Mg2Zn3SeS4 (I-4m2), (100) surface by r²SCAN → surface energy 0.55 J/m²
Cu2TiAl (Fm-3m), (110) surface by r²SCAN → work function 4.63 eV
Ag2AlBS4 (#82) by an optimally tuned hybrid (PBE-based) → tuned share of exact exchange at short range 29.3 %, spread of the Wannier function that it's tuned on 2.14 Å²
ScOsSi (Pnma), no spin by r²SCAN → density 9.08 g/cm³, cohesive energy 6.43 eV/atom, states at Fermi level 0.845 per eV per atom
W5N6 (P63/mcm) by r2SCAN+rVV10 → energy of formation -0.41 eV per atom
rock-salt YAs (Fm-3m) by GGA-PBEsol → energy of formation -1.59 eV per atom [experimental value: formation enthalpy -324 kJ/mol (298 K, thermochemical tables)]
RbSmSe4 (#125) by r2SCAN+rVV10 (remark: 4f moments left out) → net moment 0.00 μB per atom
GeSiO4 (#82) by r²SCAN → shear modulus 25 GPa, Young's modulus 58 GPa
YMg3Ga2 (#71) by phonons alone in r2SCAN, at 300 K → mean free path of electrons at 300 K in r2SCAN, with any correction for spin-orbit coupling 5.6 nm, phonon-limited resistivity at 300 K 79.41 μΩ cm
CZTSe (#121) by r²SCAN → shear modulus 27 GPa, Young's modulus 70 GPa
Y5Cu2Te2 (#64) by r2SCAN+rVV10 → ratio of the second-greatest to the greatest of the three principal plasma energies 0.87, share of sunlight that a flat surface absorbs 53 %, transmittance of daylight through a film 10 nm thick 54 %, plasmonic quality −ε1/ε2 at 633 nm 0.23, reflectance at 633 nm 47 %, contrast of the reflectance between polarisations at 633 nm 2 points
BaCdOS (#63) by HSE06 → calculated least direct gap 2.78 eV, calculated band gap with spin-orbit coupling 2.78 eV, density 5.68 g/cm³, energy above competing phases 91 meV/atom
Ag2ZnSiO4 (#7) by r²SCAN → volume 13.0 Å³ per atom [experimental value: volume 12.98 Å³/atom (diffraction)]
SrZn2O3 (#71) by r2SCAN, at 300 K with vibrations → volume at 300 K with vibrations by r2SCAN 12.50 Å³ per atom
TaRhGa (P-62m) by r²SCAN → net moment 0.00 μB per atom
MgFeGe2O6 (#15) by harmonic phonons in HSE06 (with PBEsol+U's Born charges) → mean phonon frequency by HSE06 399 cm⁻¹, zero-point energy by HSE06 74.2 meV per atom, lowest phonon among the waves that double the cell (negative if imaginary) by HSE06 77 cm⁻¹, top of the phonon spectrum by HSE06 900 cm⁻¹, root-mean-square displacement of Mg along one axis at 0 K by HSE06 0.052 Å, mean force constant of Mg by HSE06 147.2 N/m
Mn3FeGe2(013) surface (#38) by r2SCAN+rVV10 → surface energy 1.43 J/m²
DyFe4Be (#191) by r2SCAN+DMFT at 600 K with a fixed double counting, paramagnetic, from the conductivity under 0.5 eV → plasma energy of the conductivity under 0.5 eV by DMFT 4.45 eV
TaV4Tc3 (#229) by r²SCAN → shear modulus 112 GPa, Young's modulus 292 GPa
SrNb2O4 (#57) by r²SCAN → bulk modulus 160 GPa
Sc2SeO6 (#19) by DD-RSH-CAM with spin-orbit coupling → calculated excess of the least direct gap over the band gap by DD-RSH-CAM 0.04 eV
calcium magnesium tungstate(001) surface (#14) by r²SCAN → surface energy 1.37 J/m²
wurtzstannite Cu2HgGeS4 by DD-RSH-CAM with spin-orbit coupling → calculated excess of the least direct gap over the band gap by DD-RSH-CAM 0.00 eV
HfO2 (Pbcn) by r2SCAN+rVV10 → change of the mean refractive index with pressure 0.87 10⁻³ per GPa, largest stress-optic coefficient 10.93 per TPa, largest acousto-optic figure of merit for longitudinal sound 1.15 10⁻¹⁵ s³/kg, largest Brillouin figure n⁷p²/ρv 42.5 10⁻⁹ m² s/kg